Computed values

Pd6NiB (R-3) by r²SCAN => mean atomic volume 13.8 Å³ per atom
Ni3WP4 (P-6m2) by r2SCAN+rVV10 => mean atomic volume 12.8 Å³ per atom
Au3YS3 (Im-3) by r2SCAN+rVV10 => mean atomic volume 23.2 Å³ per atom
indium oxide (P21/c) by r²SCAN => mean atomic volume 13.3 Å³ per atom; vs observed: In2O3 (R-3c): volume = 12.61 Å³/atom (diffraction)
MnScSi2 (Pmmn) by r²SCAN => mean atomic volume 15.4 Å³ per atom
D019 SnMg3 by r²SCAN => mean atomic volume 22.2 Å³ per atom
Be3MgCsF9 (P-6c2) by r²SCAN => mean atomic volume 13.7 Å³ per atom
Al2MnLa2SrO9 (I4/mmm) by HSE06 => mean atomic volume 10.8 Å³ per atom
MoTl2O6 (P-1) by r²SCAN => mean atomic volume 13.5 Å³ per atom
Mn2Pd (Cmcm) by r²SCAN => mean atomic volume 14.9 Å³ per atom
AsSe2 (P21) by r2SCAN+rVV10 => mean atomic volume 25.3 Å³ per atom
MoSbS4 (P3) by r2SCAN+rVV10 => mean atomic volume 21.1 Å³ per atom
Hg2V5Nb (P-4m2) by r²SCAN => mean atomic volume 16.2 Å³ per atom
NbAuSn2 (P-1) by r²SCAN => mean atomic volume 21.6 Å³ per atom
YTa3N6 (C2/m) by r²SCAN => mean atomic volume 13.9 Å³ per atom
Li6NI3 (Fm-3m) by r²SCAN => mean atomic volume 21.8 Å³ per atom
aluminum phosphate (P21/c) by r²SCAN => mean atomic volume 12.7 Å³ per atom; vs observed: AlPO4 (P3221): volume = 12.88 Å³/atom (298 K, diffraction)
Ba2CuTaTe5 (C2/m) by r²SCAN => mean atomic volume 34.4 Å³ per atom
FeCuAsI (P4/nmm) by r2SCAN+rVV10 => mean atomic volume 20.8 Å³ per atom
RuV2O6 (P21/c) by r2SCAN+U => mean atomic volume 9.9 Å³ per atom
FeBiSiO5 (Cc) by r2SCANh => mean atomic volume 11.9 Å³ per atom
Ni2WO5 (P-1) by r2SCAN+rVV10 => mean atomic volume 10.3 Å³ per atom
In2Mg2BaN4 (P42/m) by r²SCAN => mean atomic volume 15.5 Å³ per atom
Al3C2 (P-3m1) by r²SCAN => mean atomic volume 11.5 Å³ per atom
Ta2MgN4 (I-42d) by r²SCAN => mean atomic volume 12.2 Å³ per atom
Hf2Te5 (P21/m) by r2SCAN+rVV10 => mean atomic volume 30.6 Å³ per atom
VTi2Sr3N6 (Pmmn) by PBEsol => mean atomic volume 13.9 Å³ per atom
Ga3Th4La3 (Im-3m) by r²SCAN => mean atomic volume 30.7 Å³ per atom
CoSn2O6 (Pbcn) by r2SCAN+U+rVV10 => mean atomic volume 10.7 Å³ per atom
AgGeSb2 (Pm) by r2SCAN+rVV10 => mean atomic volume 25.7 Å³ per atom
CuCo2Ge3 (C2/m) by r²SCAN => mean atomic volume 13.5 Å³ per atom
chalcopyrite SnMgP2 by r2SCAN+rVV10 => mean atomic volume 24.8 Å³ per atom